{"formula": "Hf2TiN3", "sg": "P-3m1", "case": "+3% biaxial strain in the (0001) plane", "xc": "PBE", "unit cell dimension a [Å]": 3.254, "unit cell dimension c [Å]": 7.490, "theoretical density [g/cc]": 10.80, "mean nearest-neighbor separation [Å]": 2.245, "shortest N–neighbor distance in the first coordination shell [Å]": 2.232, "longest center-to-vertex distance in the N coordination polyhedron [Å]": 2.301}
{"formula": "Sc2GaAlO6", "sg": "P-6m2", "xc": "r²SCAN0", "calculated direct band gap [eV]": 6.349}
{"formula": "dhcp silver", "xc": "LAK", "density of states within about 0.2 eV of the Fermi energy [states/eV per atom]": 0.277, "average electron speed at the Fermi level [10⁵ m/s]": 14.22}
{"formula": "orthorhombic lead(II) chloride", "case": "(010)-plane biaxial strain: +2.25%", "xc": "PBE", "hole effective mass (harmonic mean over directions) [m_0]": 1.524, "strain energy [meV/atom]": 2.024, "mean biaxial stress (tension positive) [GPa]": 0.478}
{"formula": "Mg₂AsI", "sg": "R3m, no. 160", "case": "(0001)-plane biaxial strain: +3%", "xc": "LDA", "remark": "without LO-TO splitting", "maximum zone-center phonon frequency (no LO-TO splitting) [cm-1]": 342}
{"formula": "rutile GeO2", "sg": "P42/mnm", "case": "+1.6% biaxial strain in the (001) plane", "observed": "unstrained GeO2 (rutile, P42/mnm): band gap = 4.68 eV (10 K, optical absorption)", "xc": "PBE0", "calculated energy gap [eV]": 3.7}
{"formula": "HfTiN2", "sg": "P4/mmm", "xc": "LDA", "average volume per atom [Å^3/atom]": 10}
{"formula": "Cr2I2ClBr3", "case": "sheet, +0.5% biaxial strain in its plane", "xc": "PBEsol+U", "largest local spin magnetic moment μ_spin [μB]": 3.204}
{"formula": "cobalt gold nickel silicide (CoAuNi₂Si₄)", "sg": "Pm, no. 6", "xc": "PET-OMAD-S (machine-learned potential)", "average volume per atom [Å^3/atom]": 13}
{"formula": "tin copper oxide (SnCuO₂)", "case": "isolated sheet, +4.5% in-plane uniaxial strain perpendicular to the shortest lattice vector", "xc": "PBE", "remark": "doubtful", "work function [eV]": 5.2}
{"formula": "Fe-Ni compound Fe₄Ni", "sg": "Fmmm, no. 69", "case": "(001)-plane biaxial strain: -1.5%", "xc": "LDA", "density of states within about 0.2 eV of the Fermi energy [states/eV per atom]": 1.138, "spin polarisation in the vicinity of the Fermi level [%]": 9.67, "largest local spin magnetic moment μ_spin [μB]": 1.991, "strain energy [meV/atom]": 7.088, "mean biaxial stress (tension positive) [GPa]": -7.390}
{"formula": "Pb₃SeTe₂", "sg": "P-6m2, no. 187", "xc": "PBEsol", "G_VRH [GPa]": 20.57, "isotropic Young's modulus in the Voigt–Reuss–Hill (VRH) scheme [GPa]": 53.72, "C11 [GPa]": 61.62, "C12 [GPa]": 34.17, "C13 [GPa]": 36.24}
{"formula": "titanium monosilicide (TiSi)", "sg": "F-43m, no. 216", "xc": "LDA", "average volume per atom [Å^3/atom]": 23}
{"formula": "ordered Ga₀.₅Al₀.₅N", "sg": "P3m1, no. 156", "case": "(0001)-plane biaxial strain: +2.4%", "xc": "PBEsol", "electron band mass [m_0]": 0.23}
{"formula": "wurtzite indium nitride", "xc": "r²SCAN+D3(BJ)", "lowest optical-branch frequency at the BZ center (negative for an imaginary mode) [cm-1]": 86.45}
{"formula": "ZrSi₅N₈", "sg": "Pm, no. 6", "xc": "AM05", "remark": "doubtful: it includes the strain energy of another functional's geometry", "heat of formation [eV/atom]": -1.2}
{"formula": "Ag2BiO3", "sg": "Pc", "case": "+1.12% shear strain between [100] and [010]", "observed": "Ag2BiO3 (Pnn2): optical gap = 1.25 eV (roughly, at an unstated temperature, by spectroscopic ellipsometry, on a polycrystal)", "xc": "HSE03", "calculated direct band gap [eV]": 1.443}
{"formula": "beta-indium monoselenide", "sg": "P6₃/mmc, no. 194", "observed": "band gap = 1.34 eV (12 K, photoluminescence)", "xc": "PBE+D3(BJ)", "calculated direct band gap [eV]": 0.357}
{"formula": "lithium niobium bismuth oxide (Li₂NbBiO₆)", "sg": "R-3, no. 148", "xc": "PBEsol", "unit cell dimension a [Å]": 5.211, "unit cell dimension c [Å]": 14.31, "theoretical density [g/cc]": 6.095, "mean nearest-neighbor separation [Å]": 1.972, "shortest Li–neighbor distance in the first coordination shell [Å]": 1.955, "longest center-to-vertex distance in the Li coordination polyhedron [Å]": 1.955}
{"formula": "hafnium titanium nitride (HfTi₆N₇)", "sg": "C2/m, no. 12", "case": "-1.6% [001] uniaxial strain", "xc": "PBE", "calculated energy gap [eV]": 0.0}
{"formula": "BiCoO2S", "sg": "Pmm2", "case": "at 3 GPa", "xc": "rev-vdW-DF2", "largest local spin magnetic moment μ_spin [μB]": 1.663}
{"formula": "Nb-Ru-Cu-Al compound NbRuCuAl", "sg": "Pmmm, no. 47", "case": "+2.4% biaxial strain in (001), no Poisson relaxation", "xc": "PBEsol", "remark": "doubtful", "mean biaxial stress (tension positive) [GPa]": 10.60}
{"formula": "Ce₂MnN₂Cl₂", "sg": "I4/mmm, no. 139", "case": "+1% [001] uniaxial strain", "xc": "PBEsol", "mean lateral strain ε_lat [%]": -0.136}
{"formula": "platinum silicide (PtSi)", "sg": "Fm-3m, no. 225", "observed": "PtSi (Pnma): volume = 14.95 Å³/atom (diffraction)", "xc": "PBE", "average volume per atom [Å^3/atom]": 16}